Simulation summary

| Crystal | Symmetry | Functional | Volume [Å³ per atom] | experimental value |
|---|---|---|---|---|
| intermetallic BaCu2 | P6/mmm | MS-B86bl | 24.9 | - |
| intermetallic Ru2NiAl3 | P4/mmm | r2SCAN meta-GGA | 12.8 | - |
| LaYPt2 | Amm2 | r2SCAN meta-GGA | 23.7 | - |
| manganese cobalt germanide Mn3Co4Ge | I4/mmm | PET-OMat-S (machine-learned potential) | 11.6 | - |
| scandium arsenide Sc3As2 | R-3m | r2SCAN meta-GGA | 22.5 | Sc3As2 (Pnma): volume = 20.49 Å³/atom (diffraction) |
| Co2AsPO8 | P-1 | rVV10 | 10.2 | - |
| YPd2AlGa2 | P-3m1 | r2SCAN-L | 17.8 | - |
| lithium oxide | P42/mnm | r2SCAN meta-GGA | 9.4 | Li2O (Fm-3m): volume = 8.19 Å³/atom (diffraction) |